First-principles data

crystal & space group & system & lab value & theory & result \\
\hline
Ba(BF$_{4}$)$_{2}$ & C2/m, monoclinic & - & volume 12.61 Å³/atom (200 K, diffraction) & r2SCAN+rVV10 & volume 12.3 Å³ per atom \\
BiMnGaO$_{5}$(201) & Pbam, orthorhombic & - & - & r2SCAN+U & surface energy 0.93 J/m² \\
Sr$_{2}$FePdO$_{6}$ & R$\bar{3}$, rhombohedral & - & - & Boltzmann equation in r2SCAN+U & share of the lattice thermal conductivity that is tunnelling between modes at 300 K by the Boltzmann equation in r2SCAN+U 34.17 %; mean width of the phonons, as a share of their frequency, at 300 K by the Boltzmann equation in r2SCAN+U 6.24 % \\
chalcopyrite CuBSe$_{2}$ & - & - & - & r2SCAN with independent particles and HSE06's gap & spread of the onset of absorption between polarisations 0.02 eV; electronic permittivity by independent particles 7.99 \\
RbInW$_{2}$O$_{8}$ & P$\bar{3}$m1, trigonal & - & - & r2SCAN with the gap of HSE06, with independent particles & film's extinction coefficient k at 365 nm 0.00; film's refractive index n at 365 nm 1.78 \\
Mg2HgTe3 & Cc & - & - & hybrid DFT (HSE06) & lattice thermal conductivity in HSE06 at 300 K in the best direction 1.91 W/(m K) \\
cobaltite (CoAsS) & - & - & - & DFT (r2SCAN) & lattice thermal conductivity in its best direction at 300 K by the Boltzmann equation in r2SCAN 32.02 W/(m K) \\
Co$_{3}$InSn$_{2}$ & P6/mmm, hexagonal & - & - & r2SCAN+rVV10, with independent particles & film's extinction coefficient k at 193 nm 2.43; film's refractive index n at 193 nm 1.41; thickness for an optical density of 3 at 193 nm 45 nm \\
Li$_{2}$BaSiTe$_{4}$ & I$\bar{4}$2m, tetragonal & - & - & r2SCAN's bands fitted to HSE06's (with spin-orbit coupling) & band gap of the bands used, in HSE06 with spin-orbit coupling 1.40 eV \\
TlLaO$_{3}$ & P2$_{1}$/m, monoclinic & - & - & hybrid DFT (HSE06) & computed least direct gap 2.93 eV; density 7.13 g/cm³; energy above competing phases 57 meV/atom \\
NaBiO3 & Pnma & - & - & r2SCAN, averaged at 300 K, over all directions & mean hole mass 5.16 mₑ \\
alpha-SrSiO$_{3}$ & C2/c, monoclinic & gap: HSE06, wavelength: 589, thickness: 500 & - & r2SCAN with independent particles and HSE06's gap, at 589 nm & refractive index at 589 nm, if that lies below the direct gap 1.62; birefringence at 589 nm, if that lies below the direct gap 0.027 \\